formula	space group	case	theory	cell volume per atom [Å^3/atom]	expt.
CsRbFe4As4	Cmmm	-2.4% biaxial strain in the (100) plane	PBE	20.8	-
zinc-blende SiGe	F-43m	-	PBEsol	21.3	-
SnHgSr4S6	P-3m1, trigonal	-	PBE	26.4	-
GeSi3	R3, rhombohedral	-	PBE	21.1	-
Al2Ga2InSb5	Cm, monoclinic	-	LDA	29.5	-
SiO2	P6222, hexagonal	(0001) in-plane biaxial strain of -2%	PBEsol	13.6	unstrained SiO2 (P6222): volume 13.23 Å³/atom (diffraction)
Ti2CN	R-3m, rhombohedral	P = 2.5 GPa	GFN1-xTB (tight binding)	9.4	-
NbTa2TiO8	Immm, orthorhombic	ε_[100] = +2%, uniaxial	PBEsol	11.5	-
ScInGa2O6	R3	-	PBEsol	11.1	-
NbSr2InO6	P4/mmm, tetragonal	-	SevenNet-0 (machine-learned potential)	14.3	NbSr2InO6 (P21/c): volume 13.36 Å³/atom (diffraction)
SnGe3	R3m, rhombohedral	-	SevenNet-0 (machine-learned potential)	26.9	-
SnMnCaO4	Imma, orthorhombic	ε_[100] = +1%, uniaxial	MACE-MPA-0 (machine-learned potential)	14.4	-
AgK5Se3	P-62m, hexagonal	-	PET-OMat-S (machine-learned potential)	37.8	-
CsO	Fm-3m, cubic	P = 1 GPa	AM05	24.2	CsO (Immm) at ambient pressure: volume 26.11 Å³/atom (diffraction)
InLiO2	I41/amd, tetragonal	(001) in-plane biaxial strain of +1.2%	RPBE	12.0	-
Zn4SSe2Te	P3m1, trigonal	-	PET-OMat-S (machine-learned potential)	24.2	-